HSE06 predicts that HfTi2PtAu2Al3 in Amm2 has a formation energy from the elements of -0.75 eV per atom. PBEsol gives ZrTiS4 in Imma a formation energy from the elements of -1.46 eV per atom. HSE06 predicts that NbMo2 in P4/nmm (remark: doubtful: it includes the strain energy of another functional's geometry) has a formation energy from the elements of -0.08 eV per atom. LDA predicts that LuAl2Ga2N5 in R3m has a formation energy from the elements of -1.27 eV per atom. revTPSS predicts that CaMgSeS in Amm2 has a formation energy from the elements of -1.72 eV per atom. r²SCAN gives CsLi2AsBr6 in R-3 a formation energy from the elements of -1.41 eV per atom. r2SCAN+rVV10 predicts that LiSnP in P3m1 has a formation energy from the elements of -0.37 eV per atom. r²SCAN gives WPtAg in P4/nmm a formation energy from the elements of -0.12 eV per atom. HSE06 gives AuCuIn2Se4 in I-4 a formation energy from the elements of -0.50 eV per atom. MACE-MPA-0 (machine-learned potential) gives InGa2As2Sb in Cm a formation energy from the elements of -0.20 eV per atom. r²SCAN predicts that Ta2CuAl5 in P4/mmm has a formation energy from the elements of -0.23 eV per atom. r²SCAN gives CaPdSn in P4/nmm a formation energy from the elements of -0.76 eV per atom. PET-OMat-S (machine-learned potential) predicts that CuIn4AlTe8 in P-42m has a formation energy from the elements of -0.34 eV per atom. PBEsol predicts that NiNbAl2 in P4/mmm has a formation energy from the elements of -0.42 eV per atom. TPSS gives L21 MnCo2Al a formation energy from the elements of -0.40 eV per atom. As measured, MnCo2Al (alloy, Pm-3m) has a formation enthalpy of -110.4 kJ/mol (298 K, high-temperature direct synthesis calorimetry). rVV10 gives Mg2BrI3 in Pm a formation energy from the elements of -1.48 eV per atom. MACE-MPA-0 (machine-learned potential) predicts that CaBi2ZrO6 in R3 has a formation energy from the elements of -2.38 eV per atom. RPA@r2SCAN predicts that AuAsO4 in I-4 has a formation energy from the elements of -0.77 eV per atom. RPA@r2SCAN gives HfZr3B4 in Cm a formation energy from the elements of -0.73 eV per atom. vdW-DF3-opt1 predicts that PtCu2Al in F-43m has a formation energy from the elements of -0.45 eV per atom. PBEsol gives TiCuRhGa in F-43m a formation energy from the elements of -0.53 eV per atom. MS-B86bl gives TaW2Mo3 in P4/mmm a formation energy from the elements of -0.10 eV per atom. OFR2 predicts that Y2ScInO in P4/mmm has a formation energy from the elements of -1.52 eV per atom. LDA predicts that Cr3Si-type Nb3Rh has a formation energy from the elements of -0.28 eV per atom.